First-principles data

TiNb in Pmmn, no. 59 by MACE-MPA-0 (machine-learned potential) => formation energy 0.10 eV/atom
Cr2SeTe in Pmn21, +1.6% uniaxial strain along [100] by PBEsol => magnetic moment 0.00 μB/atom
ZnS in P3m1, no. 156, uniaxial strain ε = -2.4% along [0001] by PBEsol => theoretical smallest direct gap 2.053 eV [experiment: unstrained ZnS (β, F-43m): band gap 3.6 eV (0 K)]
VNI, ultrathin sheet by LDA => density of states within about 0.2 eV of the Fermi level 0.775 states/eV per atom
bct Sn in I4/mmm, no. 139 by LDA => volume 26.2 Å³/atom [experiment: volume 29.51 Å³/atom (diffraction)]
Ti$_{2}$Nb$_{3}$VN$_{6}$ in Cm, no. 8 by PBE => lattice constant a 9.738 Å, lattice constant b 4.315 Å, lattice constant c 6.095 Å, density 6.965 g/cm³, mean distance to the nearest neighbour 2.100 Å, β of the conventional cell 108.5 °
GaAlO3 in R3, +2.25% biaxial strain in the (0001) plane by HSE06@PBE => theoretical band gap 4.76 eV [experiment: GaAlO3 (alloy, R-3c): band gap 6.45 eV (film, XPS energy-loss onset)]
Mn2SbBr in P3m1 by TPSS => density of states at the Fermi level 0.548 states/eV per atom, mean Fermi velocity 1.438 10⁵ m/s, largest spin moment on one atom 3.587 μB
SnGeSi in P3m1, no. 156, uniaxial strain ε = +1.2% along [0001] by revPBE => density of states within about 0.2 eV of the Fermi level 0.030 states/eV per atom
Co$_{2}$NiSi$_{6}$ in Cmmm, no. 65 by PET-OMAD-S (machine-learned potential) => energy relative to the I4/mmm order -3.481 meV/atom
CuPt-ordered Ga2PAs in R3m, on the lattice of Al2PAs by PBEsol => elastic constant C33 152.6 GPa, elastic constant C44 42.02 GPa, Poisson's ratio (Hill average) 0.231, longitudinal speed of sound in a polycrystal 5.368 km/s, transverse speed of sound in a polycrystal 3.173 km/s, elastic Debye temperature 375.5 K
Ba3HfNb2O9 in P4/mmm by MACE-MPA-0 (machine-learned potential) (remark: without LO-TO splitting) => highest zone-center phonon 645 cm-1
HfWSiPd in Pmmm, no. 47, at p = 10 GPa by PBE => volume 15.4 Å³/atom
ordered CsCl$_{0.5}$Br$_{0.5}$ in R-3m, no. 166 by revPBE => mean electronic relative permittivity 2.401
NbTaCSi in R3m, no. 160 by MACE-MPA-0 (machine-learned potential) (remark: without LO-TO splitting) => highest zone-center phonon 553 cm-1
Ga3PSb2 in Imm2 by r2SCAN => volume 25.7 Å³/atom
ZrIn3N4 in Pm-3m by PBEsol => density of states within about 0.2 eV of the Fermi level 0.268 states/eV per atom
SnSi$_{2}$Ge$_{3}$ in P3m1, no. 156 by GFN1-xTB (tight binding) (remark: without LO-TO splitting) => highest zone-center phonon 348 cm-1
SrHfO2 in R3m by HSE06@PBE => theoretical band gap 0.93 eV
Li2BiNbO6 in R-3, -0.5% biaxial strain in the (0001) plane by PBE => electron effective mass 0.73 m_e
Pb$_{3}$Zr$_{2}$TiO$_{9}$ in Amm2, no. 38, (001) plane strained biaxially by -1.5% by SevenNet-l3i5+D3(BJ) (machine-learned potential) => energy relative to the unstrained cell 5.039 meV/atom, mean in-plane stress, positive in tension -3.847 GPa
Pt5AgCu3Al3 in P2/m, -2% biaxial strain in the (100) plane by PBEsol => lattice constant a 5.656 Å, lattice constant b 3.491 Å, lattice constant c 8.570 Å, density 13.87 g/cm³, mean distance to the nearest neighbour 2.593 Å, shortest distance from Ag to its first shell of neighbours 2.589 Å
InNbO4 in Cmmm, +2% biaxial strain in the (001) plane by PBE => electron effective mass 0.57 m_e
FeO in I-4m2, no. 119, at p = 1.5 GPa by revPBE => magnetic moment 0.00 μB/atom
ordered Sn$_{0.75}$Si$_{0.25}$C in P-43m, no. 215 by r2SCAN (remark: doubtful: it includes the strain energy of another functional's geometry) => formation energy 0.50 eV/atom
LuInSi$_{2}$O$_{7}$ in C2, no. 5 by r2SCAN => density 5.642 g/cm³, mean distance to the nearest neighbour 1.725 Å, lattice constant a 6.706 Å, lattice constant b 8.725 Å, lattice constant c 4.712 Å, β of the conventional cell 102.1 °
Mg$_{2}$ScVO$_{6}$ in Cc, no. 9 by PBEsol0 => theoretical band gap 4.31 eV
ordered Cd$_{0.75}$Zn$_{0.25}$Te in Pm, no. 6 by PBEsol => hole mass (harmonic mean over directions) 0.175 m_e
K3BiO3 in P213, -1.5% biaxial strain in the (111) plane by PBEsol => volume 20.4 Å³/atom
Hf$_{2}$TiSe$_{4}$Te$_{2}$ in P3m1, no. 156, (0001) plane strained biaxially by +1.6% by r2SCAN+D3(BJ) => lattice constant a 3.812 Å, lattice constant c 18.96 Å, density 6.794 g/cm³, mean distance to the nearest neighbour 2.684 Å, shortest distance from Ti to its first shell of neighbours 2.564 Å, longest distance from Ti to its first shell of neighbours 2.818 Å
PtS$_{2}$ in P-3m1, no. 164 by PBE+D3(BJ) => bulk modulus 61 GPa
ordered ZnS$_{0.5}$Se$_{0.5}$ in P3m1, no. 156, at p = 1 GPa by PBEsol => volume 20.5 Å³/atom